Relaxed structures from a DFT study of Ru on Al's site in AlP (F-43m)

They can include metastable forms and reference structures, such as a clean host or a free molecule. Learned potentials proposed many of the starting structures, and made any amorphous part.

A periodic cell (Al26P27Ru, charge -1), relaxed in HSE06:
54
Lattice="-8.2175 0 8.2175 0 8.2175 8.2175 -8.2175 8.2175 0" pbc="T T T"
Al -2.716 5.431 2.722
Al -8.23 5.541 2.706
Al -8.162 10.896 2.733
Al -5.419 8.186 2.804
P -4.106 4.09 4.111
P -6.834 6.827 4.136
P -9.579 9.584 4.115
Al -2.796 8.192 5.415
Al -5.492 5.431 5.504
Al -8.209 8.206 5.485
Al -10.944 10.95 5.492
P -4.124 6.833 6.841
P -9.587 12.354 6.847
P -6.857 4.04 6.859
P -9.58 6.833 6.858
P -12.324 9.585 6.856
P -6.849 9.598 6.852
Ru -8.235 0.233 8.202
Al -8.216 5.431 8.219
Al -13.737 5.544 8.206
Al -2.689 5.548 8.235
Al -10.955 8.206 8.226
Al -5.479 8.208 8.214
Al -8.214 10.984 8.22
Al -13.709 10.892 8.275
P -9.449 15.194 9.475
P -9.575 4.04 9.578
P -12.305 6.828 9.601
P -6.854 6.833 9.58
P -9.584 9.599 9.583
P -4.108 9.586 9.581
P -12.315 12.348 9.57
P -6.843 12.354 9.594
P -14.998 9.434 9.666
Al -5.486 10.949 10.947
Al -10.91 16.427 10.916
Al -8.221 8.209 10.952
Al -10.956 10.976 10.957
Al -13.688 13.691 10.962
P -9.594 6.832 12.305
P -12.328 9.621 12.325
P -6.854 9.585 12.323
P -15.079 12.35 12.337
P -9.579 12.355 12.312
P -12.327 15.093 12.325
Al -8.2 5.546 13.739
Al -8.271 10.911 13.69
Al -13.696 10.977 13.697
Al -10.964 13.695 13.691
Al -13.74 16.428 13.74
P -9.682 9.492 14.958
P -12.341 12.355 15.078
P -15.187 15.196 15.196
Al -10.955 10.909 16.379

A periodic cell (Al26P27Ru, charge -2, net moment 1 μB), relaxed in HSE06:
54
Lattice="-8.2175 0 8.2175 0 8.2175 8.2175 -8.2175 8.2175 0" pbc="T T T"
P -4.1 4.099 4.108
P -6.83 6.832 4.111
P -9.571 9.588 4.096
Al -5.475 5.461 5.497
Al -8.203 8.209 5.464
Al -10.954 10.929 5.481
P -9.581 6.85 6.849
P -4.087 6.835 6.846
P -6.836 9.588 6.844
P -9.586 12.318 6.836
P -6.845 4.083 6.854
P -12.346 9.582 6.857
Ru -8.266 0.15 8.169
Al -8.211 5.459 8.217
Al -10.97 8.208 8.224
Al -5.451 8.21 8.209
Al -8.209 10.964 8.217
Al -10.888 13.732 8.246
Al -13.73 10.915 8.283
P -9.427 15.116 9.48
P -9.573 4.082 9.583
P -12.332 6.836 9.593
P -6.838 6.85 9.582
P -15.063 9.502 9.604
P -9.585 9.587 9.587
P -4.076 9.582 9.577
P -12.311 12.341 9.575
P -6.83 12.314 9.599
Al -10.939 5.463 10.941
Al -16.367 10.919 10.928
Al -8.224 13.721 10.921
Al -10.873 16.392 10.892
Al -13.702 8.235 10.954
Al -8.216 8.208 10.966
Al -5.464 10.925 10.956
Al -10.961 10.963 10.969
Al -13.677 13.69 10.962
P -9.582 6.831 12.325
P -12.323 9.581 12.319
P -6.849 9.583 12.338
P -15.061 12.341 12.328
P -9.58 12.35 12.314
P -12.32 15.097 12.324
Al -10.949 8.226 13.682
Al -8.26 10.942 13.701
Al -13.673 10.963 13.682
Al -16.399 13.725 13.736
Al -10.961 13.691 13.687
Al -13.765 16.388 13.763
P -9.647 9.588 14.98
P -12.333 12.35 15.07
P -15.191 15.111 15.196
Al -10.93 10.94 16.378
Al -13.741 13.726 16.412

A periodic cell (Al26P27Ru, charge +1), relaxed in DD-RSH-CAM with forces of up to 0.10 eV/Å left:
54
Lattice="-8.2175 0 8.2175 0 8.2175 8.2175 -8.2175 8.2175 0" pbc="T T T"
Al -2.726 2.732 0.034
Al -5.464 5.471 0.032
Al -2.745 0.044 2.744
Al -5.478 2.746 2.741
Al -0.032 2.735 2.728
Al -2.742 5.485 2.744
Al -5.479 8.21 2.738
Al -8.19 5.471 2.752
P -4.109 4.115 4.108
P -6.847 6.859 4.11
P -9.584 9.594 4.117
Al -5.472 0.044 5.474
Al -8.187 2.731 5.493
Al -2.739 2.746 5.477
Al -10.949 5.477 5.486
Al -5.475 5.485 5.473
Al -0.03 5.474 5.468
Al -8.217 8.217 5.485
Al -2.733 8.209 5.486
Al -5.479 10.949 5.481
P -6.848 4.128 6.845
P -9.587 6.851 6.847
P -4.114 6.86 6.845
P -6.849 9.592 6.848
P -9.584 12.326 6.849
P -12.314 9.594 6.85
Al -5.488 2.736 8.181
Al -8.217 5.487 8.219
Al -2.751 5.473 8.182
Al -10.948 8.217 8.219
Al -5.486 8.218 8.217
Al -8.217 10.951 8.219
Ru -8.213 16.384 8.222
P -15.134 9.527 9.515
P -9.55 15.109 9.547
P -9.589 4.127 9.589
P -12.323 6.859 9.59
P -6.847 6.852 9.588
P -9.586 9.591 9.587
P -4.12 9.594 9.585
P -12.332 12.32 9.585
P -6.85 12.328 9.586
Al -8.217 8.217 10.95
Al -5.485 5.478 10.951
Al -10.953 10.95 10.956
P -9.589 6.86 12.324
P -12.324 9.592 12.328
P -6.851 9.594 12.317
P -15.067 12.32 12.321
P -9.585 12.318 12.335
P -12.326 15.066 12.327
P -9.513 9.522 15.142
P -12.318 12.318 15.067
P -15.102 15.11 15.106

A periodic cell (Al26P27Ru, charge -1, net moment 2 μB), relaxed in DD-RSH-CAM:
54
Lattice="-8.2175 0 8.2175 0 8.2175 8.2175 -8.2175 8.2175 0" pbc="T T T"
P -4.11 4.102 4.108
P -6.843 6.851 4.101
P -9.579 9.593 4.09
Al -5.476 5.484 5.479
Al -8.216 8.217 5.467
Al -10.962 10.931 5.475
Al -8.22 13.691 5.492
P -6.844 4.116 6.845
P -9.589 6.856 6.848
P -4.096 6.852 6.843
P -6.839 9.586 6.842
P -9.595 12.305 6.841
P -12.351 9.593 6.856
Ru -8.213 0.017 8.221
Al -8.217 5.475 8.218
Al -10.973 8.217 8.219
Al -5.461 8.217 8.218
Al -8.217 10.946 8.218
Al -10.935 13.697 8.218
Al -5.499 13.696 8.216
Al -13.721 10.955 8.251
P -9.502 15.048 9.514
P -9.591 4.117 9.59
P -12.339 6.851 9.591
P -6.845 6.855 9.588
P -15.069 9.586 9.597
P -9.595 9.586 9.592
P -4.084 9.593 9.579
P -12.322 12.34 9.585
P -6.841 12.307 9.594
Al -13.71 8.25 10.946
Al -16.405 10.96 10.939
Al -8.216 13.692 10.944
Al -10.901 16.414 10.906
Al -10.959 5.484 10.957
Al -8.218 8.217 10.969
Al -5.473 10.931 10.96
Al -10.965 10.962 10.968
Al -13.687 13.7 10.963
P -9.591 6.851 12.334
P -12.325 9.586 12.328
P -6.856 9.593 12.346
P -15.064 12.341 12.328
P -9.587 12.34 12.325
P -12.325 15.098 12.327
Al -10.938 8.251 13.71
Al -13.685 10.963 13.688
Al -8.249 10.958 13.716
Al -10.963 13.698 13.692
Al -13.75 16.414 13.748
P -9.58 9.585 15.061
P -12.328 12.339 15.069
P -15.15 15.047 15.138
Al -10.929 10.955 16.401

A periodic cell (Al26P27Ru, charge -3, net moment 2 μB), relaxed in DD-RSH-CAM:
54
Lattice="-8.2175 0 8.2175 0 8.2175 8.2175 -8.2175 8.2175 0" pbc="T T T"
P -4.107 4.104 4.11
P -6.847 6.84 4.103
P -9.585 9.586 4.099
Al -5.491 5.473 5.496
Al -8.211 8.211 5.468
Al -10.945 10.945 5.492
P -6.844 4.075 6.848
P -12.341 9.586 6.849
P -6.841 9.601 6.843
P -9.588 12.352 6.847
P -9.586 6.84 6.852
P -4.098 6.838 6.852
Ru -8.242 0.145 8.196
Al -8.216 5.441 8.219
Al -10.97 8.212 8.225
Al -5.465 8.213 8.213
Al -8.214 10.983 8.22
Al -13.734 10.902 8.286
Al -10.899 13.752 8.28
P -9.501 15.135 9.522
P -9.586 4.075 9.592
P -12.337 6.84 9.587
P -6.848 6.84 9.585
P -15.055 9.524 9.606
P -9.592 9.602 9.592
P -4.093 9.583 9.59
P -12.325 12.338 9.569
P -6.844 12.354 9.592
Al -10.94 5.474 10.941
Al -13.715 8.245 10.942
Al -16.369 10.903 10.926
Al -5.487 10.945 10.945
Al -8.273 13.749 10.913
Al -10.902 16.372 10.911
Al -8.221 8.213 10.967
Al -10.974 10.974 10.98
Al -13.684 13.675 10.968
P -9.582 6.838 12.332
P -12.326 9.572 12.327
P -6.845 9.584 12.336
P -15.08 12.338 12.327
P -9.571 12.339 12.327
P -12.327 15.079 12.326
Al -10.939 8.239 13.708
Al -8.271 10.91 13.72
Al -13.673 10.975 13.679
Al -10.966 13.674 13.686
Al -16.373 13.751 13.748
Al -13.746 16.373 13.745
P -9.624 9.562 15.019
P -12.325 12.34 15.086
P -15.141 15.137 15.144
Al -10.924 10.909 16.378
Al -13.748 13.751 16.378

A periodic cell (Al26P27Ru, charge -1), relaxed in DD-RSH-CAM:
54
Lattice="-8.2175 0 8.2175 0 8.2175 8.2175 -8.2175 8.2175 0" pbc="T T T"
Al -2.715 5.43 2.721
Al -8.232 5.542 2.704
Al -8.16 10.895 2.733
Al -5.416 8.186 2.806
P -4.106 4.091 4.111
P -6.834 6.827 4.135
P -9.579 9.584 4.114
Al -2.799 8.191 5.413
Al -5.493 5.43 5.505
Al -8.209 8.206 5.484
Al -10.944 10.949 5.492
P -4.124 6.832 6.841
P -9.587 12.354 6.847
P -6.858 4.039 6.859
P -9.58 6.834 6.858
P -12.324 9.585 6.856
P -6.849 9.598 6.853
Ru -8.235 0.24 8.202
Al -8.216 5.431 8.219
Al -13.738 5.545 8.204
Al -2.688 5.548 8.236
Al -10.955 8.206 8.226
Al -5.478 8.208 8.214
Al -8.214 10.984 8.22
Al -13.709 10.891 8.277
P -9.449 15.196 9.472
P -9.574 4.039 9.577
P -12.306 6.827 9.601
P -6.854 6.834 9.58
P -9.584 9.599 9.583
P -4.107 9.586 9.581
P -12.315 12.349 9.57
P -6.843 12.355 9.594
P -14.995 9.433 9.669
Al -5.486 10.949 10.948
Al -10.909 16.425 10.914
Al -8.222 8.209 10.953
Al -10.955 10.976 10.957
Al -13.688 13.691 10.962
P -9.593 6.831 12.306
P -12.328 9.622 12.325
P -6.853 9.585 12.324
P -15.08 12.351 12.337
P -9.578 12.356 12.312
P -12.327 15.093 12.325
Al -8.199 5.546 13.741
Al -8.273 10.91 13.69
Al -13.696 10.977 13.697
Al -10.964 13.694 13.691
Al -13.74 16.426 13.741
P -9.686 9.491 14.955
P -12.341 12.355 15.078
P -15.188 15.198 15.198
Al -10.955 10.908 16.377

A periodic cell (Al26P27Ru, charge -2, net moment 1 μB), relaxed in DD-RSH-CAM with forces of up to 0.12 eV/Å left:
54
Lattice="-8.2175 0 8.2175 0 8.2175 8.2175 -8.2175 8.2175 0" pbc="T T T"
P -4.1 4.1 4.107
P -6.827 6.838 4.105
P -9.574 9.593 4.1
Al -5.473 5.466 5.495
Al -8.204 8.209 5.462
Al -10.953 10.935 5.486
P -9.58 6.85 6.847
P -4.082 6.838 6.846
P -6.835 9.587 6.842
P -9.58 12.324 6.837
P -6.842 4.086 6.854
P -12.346 9.582 6.855
Al -8.212 5.459 8.217
Al -10.97 8.207 8.222
Al -5.451 8.212 8.21
Al -8.209 10.961 8.217
Al -13.731 10.91 8.285
Al -10.883 13.733 8.251
P -9.452 15.122 9.517
P -9.574 4.089 9.588
P -12.335 6.837 9.592
P -6.837 6.848 9.58
P -15.103 9.506 9.577
P -9.585 9.585 9.588
P -4.081 9.585 9.582
P -12.307 12.34 9.572
P -6.83 12.316 9.595
Al -10.938 5.471 10.946
Al -13.716 8.25 10.933
Al -16.37 10.918 10.925
Al -8.223 13.718 10.924
Al -10.885 16.4 10.906
Al -8.214 8.206 10.967
Al -5.47 10.927 10.958
Al -10.957 10.964 10.971
Al -13.674 13.69 10.962
P -9.574 6.831 12.334
P -12.325 9.578 12.315
P -6.845 9.577 12.341
P -15.058 12.334 12.32
P -9.573 12.349 12.317
P -12.318 15.093 12.324
Al -10.941 8.234 13.685
Al -8.254 10.941 13.701
Al -13.671 10.964 13.683
Al -16.378 13.718 13.734
Al -10.96 13.689 13.688
Al -13.757 16.375 13.76
P -9.658 9.622 14.994
P -12.326 12.345 15.072
P -15.156 15.086 15.18
Ru -8.299 8.324 16.359
Al -10.936 10.949 16.391
Al -13.73 13.716 16.404

A periodic cell (Al26P27Ru, charge -2, net moment 3 μB), relaxed in DD-RSH-CAM:
54
Lattice="-8.2175 0 8.2175 0 8.2175 8.2175 -8.2175 8.2175 0" pbc="T T T"
P -4.107 4.12 4.1
P -6.839 6.846 4.094
P -9.586 9.591 4.099
Al -5.481 5.482 5.487
Al -8.21 8.212 5.459
Al -10.949 10.957 5.477
P -6.844 4.095 6.847
P -9.583 6.849 6.843
P -4.091 6.848 6.846
P -12.329 9.589 6.84
P -6.844 9.589 6.842
P -9.582 12.339 6.843
Ru -8.217 0.011 8.21
Al -8.213 5.461 8.215
Al -10.966 8.212 8.217
Al -5.459 8.215 8.213
Al -8.21 10.969 8.216
Al -13.716 10.922 8.257
Al -10.923 13.718 8.256
P -9.58 4.094 9.584
P -12.333 6.846 9.586
P -6.842 6.848 9.584
P -15.066 9.573 9.583
P -9.583 9.591 9.585
P -4.092 9.588 9.585
P -12.323 12.325 9.574
P -6.84 12.338 9.586
P -9.563 15.072 9.572
Al -10.938 5.484 10.944
Al -13.714 8.257 10.93
Al -16.387 10.924 10.93
Al -5.478 10.949 10.948
Al -8.25 13.717 10.929
Al -10.922 16.393 10.928
Al -8.213 8.214 10.968
Al -10.961 10.961 10.968
Al -13.683 13.682 10.962
P -9.581 6.847 12.336
P -12.322 9.577 12.323
P -6.841 9.589 12.333
P -15.068 12.324 12.321
P -9.569 12.327 12.325
P -12.319 15.076 12.325
Al -10.928 8.256 13.715
Al -8.254 10.926 13.718
Al -13.677 10.961 13.684
Al -16.387 13.717 13.718
Al -10.957 13.678 13.686
Al -13.719 16.391 13.721
P -9.585 9.581 15.058
P -12.319 12.327 15.075
P -15.076 15.071 15.08
Al -10.926 10.927 16.39
Al -13.717 13.717 16.393

A periodic cell (Al26P27Ru, net moment 1 μB), relaxed in HSE06 with forces of up to 0.12 eV/Å left:
54
Lattice="-8.2175 0 8.2175 0 8.2175 8.2175 -8.2175 8.2175 0" pbc="T T T"
Al -2.73 0.024 2.723
Al -8.212 5.5 2.733
Al -2.735 5.451 2.728
Al -8.217 10.926 2.733
Al -5.452 8.196 2.764
P -4.109 4.095 4.106
P -6.844 6.845 4.124
P -9.591 9.588 4.117
Al -2.768 8.204 5.446
Al -5.493 0.025 5.483
Al -5.486 5.452 5.481
Al -8.219 8.214 5.483
Al -10.948 10.965 5.484
P -6.858 4.083 6.847
P -9.587 6.843 6.848
P -4.127 6.845 6.834
P -12.318 9.59 6.84
P -6.849 9.593 6.845
P -9.585 12.346 6.848
Ru -8.225 0.059 8.211
Al -13.703 5.502 8.221
Al -8.219 5.461 8.212
Al -2.734 5.506 8.203
Al -10.955 8.214 8.213
Al -5.483 8.214 8.212
Al -13.703 10.926 8.215
Al -2.744 10.93 8.202
Al -8.22 10.963 8.213
P -9.52 15.134 9.526
P -9.585 4.083 9.574
P -12.311 6.845 9.589
P -6.854 6.845 9.575
P -15.058 9.495 9.596
P -9.591 9.592 9.581
P -4.123 9.591 9.584
P -12.333 12.336 9.578
P -6.855 12.345 9.577
Al -5.481 5.485 10.95
Al -8.22 8.214 10.944
Al -10.958 10.966 10.947
Al -5.488 10.967 10.943
P -9.597 6.847 12.302
P -12.33 9.609 12.319
P -6.849 9.591 12.306
P -15.071 12.338 12.317
P -9.594 12.338 12.322
P -12.331 15.08 12.319
Al -8.23 5.506 13.697
Al -8.229 10.932 13.684
Al -13.702 10.965 13.692
Al -10.961 13.704 13.69
P -9.609 9.524 15.035
P -12.329 12.338 15.058
P -15.128 15.138 15.128

A periodic cell (Al26P27Ru, net moment 1 μB), relaxed in DD-RSH-CAM:
54
Lattice="-8.2175 0 8.2175 0 8.2175 8.2175 -8.2175 8.2175 0" pbc="T T T"
Al -2.728 0.028 2.721
Al -8.207 5.501 2.731
Al -2.729 5.452 2.725
Al -8.209 10.928 2.732
Al -5.447 8.195 2.77
P -4.111 4.105 4.104
P -6.84 6.843 4.124
P -9.584 9.59 4.117
Al -2.774 8.206 5.439
Al -5.496 0.028 5.485
Al -2.737 2.744 5.478
Al -5.488 5.452 5.487
Al -8.214 8.211 5.483
P -6.86 4.078 6.848
P -9.586 6.844 6.848
P -4.126 6.848 6.833
P -12.317 9.59 6.848
P -6.852 9.598 6.845
P -9.588 12.34 6.843
Ru -8.225 0.071 8.209
Al -13.705 5.503 8.228
Al -8.22 5.458 8.212
Al -2.73 5.507 8.198
Al -10.952 8.212 8.218
Al -5.487 8.213 8.208
Al -13.704 10.926 8.222
Al -2.742 10.933 8.192
Al -8.218 10.967 8.214
P -9.516 15.135 9.524
P -9.583 4.078 9.573
P -12.311 6.844 9.593
P -6.856 6.844 9.575
P -15.047 9.49 9.607
P -9.588 9.598 9.579
P -4.12 9.592 9.574
P -12.325 12.338 9.577
P -6.85 12.339 9.584
Al -5.482 5.48 10.95
Al -8.224 8.213 10.942
Al -10.958 10.962 10.949
Al -5.483 10.959 10.948
P -9.599 6.848 12.303
P -12.332 9.609 12.318
P -6.858 9.593 12.309
P -15.072 12.338 12.326
P -9.591 12.342 12.312
P -12.33 15.079 12.32
Al -8.233 5.507 13.699
Al -8.241 10.934 13.686
Al -13.7 10.963 13.692
Al -10.96 13.698 13.691
P -9.622 9.521 15.022
P -12.338 12.342 15.06
P -15.129 15.135 15.132

A periodic cell (Al26P27Ru, atomic moments summing to 0.6 μB), relaxed in r2SCAN:
54
Lattice="-8.2175 0 8.2175 0 8.2175 8.2175 -8.2175 8.2175 0" pbc="T T T"
Al -2.73 0.027 2.722
Al -8.207 5.5 2.734
Al -2.729 5.455 2.727
Al -8.214 10.929 2.734
Al -5.451 8.197 2.766
P -4.111 4.105 4.103
P -6.84 6.844 4.124
P -9.585 9.589 4.118
Al -2.768 8.208 5.444
Al -5.494 0.026 5.484
Al -2.737 2.745 5.478
Al -5.487 5.455 5.486
Al -8.215 8.211 5.483
P -6.859 4.08 6.847
P -9.586 6.841 6.846
P -4.125 6.85 6.833
P -12.315 9.588 6.846
P -6.853 9.6 6.844
P -9.589 12.342 6.842
Ru -8.225 0.069 8.209
Al -13.702 5.501 8.229
Al -8.22 5.458 8.211
Al -2.733 5.506 8.198
Al -10.95 8.211 8.217
Al -5.489 8.214 8.206
Al -13.702 10.927 8.217
Al -2.744 10.935 8.199
Al -8.219 10.97 8.213
P -9.52 15.129 9.527
P -9.584 4.081 9.575
P -12.31 6.845 9.593
P -6.856 6.844 9.573
P -15.052 9.497 9.602
P -9.588 9.599 9.578
P -4.123 9.591 9.575
P -12.327 12.336 9.577
P -6.85 12.34 9.585
Al -5.484 5.481 10.947
Al -8.225 8.214 10.941
Al -5.484 10.96 10.948
Al -10.96 10.961 10.95
P -9.598 6.849 12.305
P -12.331 9.606 12.319
P -6.858 9.59 12.308
P -15.071 12.337 12.323
P -9.592 12.338 12.314
P -12.331 15.077 12.319
Al -8.233 5.506 13.697
Al -8.235 10.935 13.686
Al -13.699 10.962 13.69
Al -10.96 13.697 13.69
P -9.614 9.523 15.031
P -12.336 12.339 15.059
P -15.126 15.13 15.129
